According to DFT-PBE, CaCo₂Ge₂ (#139) has an average volume per atom of 16.4 Å^3/atom. At the r²SCAN+rVV10 level, LaGeI (#129) shows an average volume per atom of 30.8 Å^3/atom. According to HSEsol, KNaCdTe2 (P3m1) has an average volume per atom of 33.4 Å^3/atom. According to DFT (r2SCAN), Fe2BeSi2 (I4mm) has an average volume per atom of 9.8 Å^3/atom. In the lab, CsCrF4 (P-62m) shows a volume of 17.28 Å³/atom (293 K, diffraction). According to DFT (r2SCAN), CsCrF₄ (#189) has an average volume per atom of 17.2 Å^3/atom. At the DFT (r2SCAN) level, BeThO3 (Pm-3m) shows an average volume per atom of 9.7 Å^3/atom. According to DFT (r2SCAN), GdIr₃B₂ (#191) has an average volume per atom of 13.4 Å^3/atom. According to HSEsol, Cs2InH3 (P-3m1) has an average volume per atom of 27.5 Å^3/atom. At the DFT-PBE level, Li₂Nd₂Si₃ (#63) shows an average volume per atom of 19.9 Å^3/atom. Experimentally, GdBO3 (P63/mmc) has a volume of 12.60 Å³/atom (diffraction). According to r²SCAN+rVV10, gadolinium borate (#14) has an average volume per atom of 11.7 Å^3/atom. According to DFT-PBE, NiCrF₆ (#148) has an average volume per atom of 12.2 Å^3/atom. At the r²SCAN+U level, K2Cr2O5 (C2/m) shows an average volume per atom of 14.5 Å^3/atom. According to r²SCAN0, vacancy-ordered double perovskite rubidium hafnium chloride has an average volume per atom of 29.3 Å^3/atom. At the r²SCAN+rVV10 level, Na₃Zn₂Bi₃ (#63) shows an average volume per atom of 27.1 Å^3/atom. When SrCaGe (Pnma) is measured, the volume is 30.77 Å³/atom (diffraction). According to DFT (r2SCAN), SrCaGe (#62) has an average volume per atom of 31.0 Å^3/atom. According to r²SCAN+rVV10, PbSn4Te5 (I4/mmm) has an average volume per atom of 32.2 Å^3/atom.